Computed values

Formula & Symmetry & Method & Remark & Theoretical band gap [eV] & measured \\
\hline
ilmenite-type zinc metatitanate & - & an optimally tuned hybrid with spin-orbit coupling & - & 5.2 & band gap = 3.1 eV \\
ThPdSi & P6₃mc & GGA-PBEsol & - & 0.0 & - \\
SrIn₂Te₂Se₂ & F222 & HSE06 hybrid DFT & - & 2.1 & - \\
Na₃GdI₃Br₃ & Cm & HSE06 hybrid DFT & - & 4.1 & - \\
Cd₂ZnS₃ & Imm2 & DD-RSH-CAM with spin-orbit coupling & - & 3.0 & - \\
hexagonal yttrium oxysulfide & P3̄m1 & optB86b-vdW & - & 3.0 & band gap = 4.7 eV \\
YPtAl5 & P4/mmm & r2SCAN meta-GGA & - & 0.0 & - \\
Mg₂Mn₂Ta₂O₉ & P3̄c1 & HSE06 hybrid DFT & - & 4.1 & - \\
Sc₇Al₈TaF₄₈ & P1̄ & r2SCAN meta-GGA & - & 0.9 & - \\
SrGa2As2 & P2/m & DD-RSH-CAM with spin-orbit coupling & - & 0.9 & - \\
Rb3TcN3 & P21/c & r2SCAN meta-GGA & - & 1.4 & - \\
SrGe(PO4)2 & C2/m & HSE06 hybrid DFT & - & 6.5 & - \\
ordered Ba₀.₉₃₇₅Ca₀.₀₆₂₅Zr₀.₂₅Ti₀.₇₅O₃ & R3m & HSE06 hybrid DFT & - & 4.3 & - \\
BiInTe & P21/m & r2SCAN meta-GGA & - & 0.7 & - \\
KNdTe4 & P4/nbm & HSE06 hybrid DFT & 4f levels left out & 0.8 & - \\
YU₂O₇ & R3̄m & HSE06 hybrid DFT & - & 1.9 & - \\
Sr(N₃)₂ (strontium azide) & Fddd & r2SCAN+rVV10 & - & 4.1 & - \\
Li₂HfO₃ (lithium hafnate) & C2/c & HSE06 hybrid DFT & - & 6.0 & - \\
Rb₂MgH₄ & Pnma & HSE06 hybrid DFT & - & 5.0 & - \\
ilmenite zinc metastannate & - & r2SCAN+rVV10 & - & 2.2 & optical gap = 3.7 eV (at an unstated temperature, by optical absorption) \\
Cs₆Cr₂O₇ & P2₁/c & HSE06 hybrid DFT & - & 3.2 & - \\
Ag₈Mg₃PdGa₄F₂₈ & P1 & HSE06 hybrid DFT & - & 3.7 & - \\
HgCd₂SeS₂ & Imm2 & r2SCAN+rVV10 & - & 0.7 & - \\
Cs₂LiGaP₂ & Ibam & HSE06 hybrid DFT & - & 2.0 & - \\